crystal  space group  system  experimental value  method  mean atomic volume [Å^3/atom]
chalcopyrite AgAlS2  -  +2% uniaxial deformation along [001]  unstrained AgAlS2 (I-42d): volume 20.80 Å³/atom (diffraction)  PBEsol  20.8
CsRbHg2Bi2  No. 99  -  -  MACE-MPA-0 (machine-learned potential)  40.8